Simulation summary

MACE-MPA-0+D3(BJ) (machine-learned potential) gives HfZrTi2O8 [Cm] a formation energy referenced to the C2/m phases of ZrTiO4 and HfTiO4 of -0.178 meV per atom.

BLYP predicts that the (100) surface of BaCdPF [P4/nmm] (8.6 Å film) has an EA of 1.8 eV.

PW91 gives cubic Nb3Sn a volume of 19 Å3/atom. As measured, Nb3Sn (Pm-3n) has a volume of 18.42 Å³/atom (diffraction).

HSE06 gives Mg2CdHg2S2Te3(010) surface [Cm] (thickness t = 4.4 Å) an EA of 3.2 eV.

LDA gives the neutral niobium vacancy (V_Nb) (site 2 of 2) in Nb2WMoSe8 [Pmm2] (periodic cell with 24 atoms) an electronic density of states near the Fermi level (within about 0.4 eV) of 0.290 states/eV per atom.

rev-vdW-DF2 gives an arsenic-on-tellurium substitution (As_Te) (next to 3 W) in ordered W0.5Mo0.5Te2 [P-6m2] (1 out of 16) a computed widest gap in the density of states around E_F of 0.317 eV and a computed energy gap between occupied and unoccupied states of 0.000 eV.

PBEsol gives TiTa2Nb2N5(100) surface [C2/m] (thickness t = 10.4 Å) an average nearest-neighbor distance of 2.084 Å, a slab thickness between the outermost nuclei of 9.692 Å and a min. internuclear distance of 2.003 Å.

WC gives Ge substituting for P in AlGa3P4 [P-42m] (under +2.4% of biaxial strain in the (001) plane, 1 in 16) (remark: doubtful: it includes the strain energy of another functional's geometry) a substitutional energy of 1.7 eV.

rev-vdW-DF2 gives orthorhombic PtSi(100) surface (thickness t = 5.6 Å) an electronic density of states near the Fermi level (within about 0.2 eV) of 0.601 states/eV per atom.

HSE06@PBE gives a nanosheet of orthorhombic GeSe (3L) a computed lowest direct bandgap of 1.434 eV. When GeSe (Pnma) is measured, the smallest direct gap is 1.52 eV (nanostructure, 4 layers, diffuse reflectance).

r²SCAN+rVV10 gives a sheet of CdBrI [P3m1] (2 layers) a computed lowest direct bandgap of 2.703 eV.

revTPSS predicts that Cs2Se3 [Cmc21] has a hole conductivity effective mass (directional harmonic mean) of 2.729 mₑ.

r2SCAN gives Si2CGe(11-20) surface [P3m1] (thickness t = 5.1 Å) (remark: doubtful: it includes the strain energy of another functional's geometry) an E_surf of 0.7 J m-2.

PBE+D3(BJ) gives a nanosheet of 2H-PbI2 (1L nanosheet) (remark: without LO-TO splitting) a highest-frequency Γ mode without LO–TO splitting of 124 cm^-1.

PBEsol predicts that Cl substituting for N (next to 2 Nb and 4 Ta) in Ta2NbN3 [Amm2] (1 in 15) has a substitutional energy of 5.3 eV.

r²SCAN+rVV10 predicts that Mg2SiGeO6 [R3] has a hole conductivity effective mass (directional harmonic mean) of 2.181 mₑ.

PBE+D3(BJ) gives a selenium-on-chlorine substitution (Se_Cl) (site 2 of 4) in SbI3Cl8 [P-1] (1 out of 24) a total spin moment per cell of 1 μB and a maximum local spin moment of 0.374 μB.

PW91 predicts that the (001) surface of VF2 [P42/mnm] (8.1 Å film) has a work function Φ of 2.5 eV.

PBE predicts that the (100) surface of YZnAsO [P4/nmm] (7.9 Å film) has an E_surf of 0.8 J m-2.

PBE predicts that In3Al2As2Sb3 [Imm2] has an a of 4.443 Å, a length of lattice vector b of 4.446 Å, a c lattice constant of 31.30 Å, a volumetric mass density of 4.907 g cm⁻³, an average nearest-neighbor distance of 2.681 Å and a min. internuclear distance of 2.558 Å.

PBE gives a nitrogen-on-oxygen substitution (N_O) in In2CO [R3m] (1 out of 7) an electronic density of states near the Fermi level (within about 0.4 eV) of 0.179 states/eV per atom.

HSE06@PBE gives a nanosheet of ordered In0.25Ga0.75Se [P21/m] (1L nanosheet) a computed lowest direct bandgap of 2.690 eV.

r2SCAN predicts that ScAuGe [F-43m] has an incompressibility of 108 GPa.

PBE gives F substituting for O in MgZnO2 [R-3m] (1 in 14) a substitutional energy of 0.9 eV.

PBEsol predicts that a neutral mercury antisite on the selenium site (Hg_Se) in ordered HgSe0.25S0.75 [P-43m] (periodic cell with 32 atoms) has a computed energy gap between occupied and unoccupied states of 0.000 eV.

PBE+D3(BJ) predicts that bcc In(111) surface (thickness t = 14.3 Å) (remark: doubtful: it includes the strain energy of another functional's geometry) has an E_surf of 0.5 J m-2. In the lab, In (I4/mmm) shows a mean surface energy of 0.674 J/m² (high temperature, near melting point).

PET-OMat-S (machine-learned potential) gives Al5PSb2As2 [Cm] an incompressibility of 61 GPa.

PET-OMAD-S (machine-learned potential) predicts that SnBi(100) surface [I-4m2] (thickness t = 9.3 Å) has an E_surf of 0.4 J m-2.

LDA gives CoNiAs2(010) surface [Pnnm] (thickness t = 12.5 Å) a computed electronic band gap of 0.0 eV.

PBE0@PBE gives ZrCl4 [P2/c] a computed electronic band gap of 5.9 eV.

r2SCAN gives AuPTeI [Pmc21] an electronic density of states near the Fermi level (within about 0.4 eV) of 0.392 states/eV per atom.

PBE predicts that a gold-on-zinc substitution (Au_Zn) (site 2 of 3) in Cd2Hg3Zn3S8 [P3m1] (x_Au = 16.7%) (remark: doubtful) has a total spin moment per cell of 0.123 μB and a maximum local spin moment of 0.046 μB.